{"formula": "NaCl3", "sg": "R-3m", "xc": "hybrid DFT (HSE06)", "theoretical band-gap energy [eV]": 3.56}
{"formula": "GaAlPSb", "sg": "P3m1", "case": "[0001], [11-20] shear strain component = +3.38%", "xc": "r2SCAN+D3(BJ)", "theoretical band-gap energy [eV]": 0.00}
{"formula": "Ni3SbI3", "sg": "Pm", "case": "lattice fixed to that of Zn3SbI3", "xc": "PBEsol+DMFT", "theoretical band-gap energy [eV]": 0.00}
{"formula": "Be2Ge2PSbAs2", "sg": "C2", "xc": "hybrid DFT (HSE06)", "theoretical band-gap energy [eV]": 1.00}
{"formula": "MgHg2Zn2Te5", "sg": "R3m", "case": "ordered, space group R3m, 21% unlike pairs", "xc": "hybrid DFT (HSE06)", "theoretical band-gap energy [eV]": 0.86}
{"formula": "Lu5FeAg4", "sg": "P4/mmm", "xc": "hybrid DFT (HSE06)", "theoretical band-gap energy [eV]": 0.00}
{"formula": "CsPbGeO3F", "sg": "P-6m2", "xc": "r2SCAN0", "theoretical band-gap energy [eV]": 5.36}
{"formula": "As2S7", "sg": "P-1", "case": "lattice fixed to that of P2S7", "xc": "rev-vdW-DF2", "theoretical band-gap energy [eV]": 0.91}
{"formula": "PtNi6Cu", "sg": "P4/mmm", "xc": "HSE12", "theoretical band-gap energy [eV]": 0.00}
{"formula": "InGaPSb", "sg": "P2221", "xc": "hybrid DFT (HSE06)", "theoretical band-gap energy [eV]": 0.50}
{"formula": "chalcopyrite AgGaTe2", "case": "at a pressure of 0.5 GPa", "experiment": "AgGaTe2 (chalcopyrite, I-42d) at ambient pressure: band gap = 1.32 eV (direct)", "xc": "DFT (PBEsol)", "theoretical band-gap energy [eV]": 0.30}
{"formula": "NbPt3", "sg": "P21/m", "case": "-3.6% biaxial strain in the (010) plane", "xc": "DFT (r2SCAN)", "theoretical band-gap energy [eV]": 0.00}
{"formula": "RuPt3Al4", "sg": "P4/mmm", "xc": "hybrid DFT (HSE06)", "theoretical band-gap energy [eV]": 0.00}
{"formula": "InCuO", "sg": "R-3m", "xc": "hybrid DFT (HSE06)", "theoretical band-gap energy [eV]": 0.00}
{"formula": "guanajuatite (Bi2Se3)", "case": "+1.5% biaxial (001) strain at constant perpendicular cell length", "experiment": "unstrained Bi2Se3 (tetradymite, R-3m): band gap = 0.27 eV (298 K)", "xc": "hybrid DFT (HSE06)", "theoretical band-gap energy [eV]": 1.44}
{"formula": "Zr2TiPtS8", "sg": "P2/m", "case": "uniaxial [010] strain of +1.2%", "xc": "HSE06+D3", "theoretical band-gap energy [eV]": 1.30}
{"formula": "YBiO2Se", "sg": "Cmcm", "xc": "DFT (r2SCAN)", "theoretical band-gap energy [eV]": 1.90}
{"formula": "HfTiVTe6", "sg": "P3m1", "case": "ε_biax = -0.8% in the (0001) plane", "xc": "HSE06+D3(BJ)", "theoretical band-gap energy [eV]": 0.00}
{"formula": "Pd2Co3Pt2Ni", "sg": "I-4m2", "case": "lattice fixed to that of Fe2Co3Pt2Ni", "xc": "hybrid DFT (HSE06)", "theoretical band-gap energy [eV]": 0.00}
{"formula": "CsRb2RhO4", "sg": "I-4m2", "case": "uniaxial ε_[001] = -3%, ε⊥ = 0", "xc": "DFT (r2SCAN)", "theoretical band-gap energy [eV]": 0.17}
{"formula": "CdInAlSe4", "sg": "I-4", "xc": "mTASK", "theoretical band-gap energy [eV]": 2.96}
{"formula": "Mg2HgSSe2", "sg": "Cmc21", "xc": "SCAN0", "theoretical band-gap energy [eV]": 3.43}
{"formula": "AgCu2I4", "sg": "P-42m", "case": "ε_biax = +1% in the (110) plane", "xc": "hybrid DFT (HSE06)", "theoretical band-gap energy [eV]": 0.00}
{"formula": "TaSe2", "sg": "R3m", "case": "at a pressure of 6 GPa", "experiment": "TaSe2 (R3m) at ambient pressure: band gap = 0 eV (a metal, no gap)", "xc": "vdW-DF-C09", "theoretical band-gap energy [eV]": 0.00}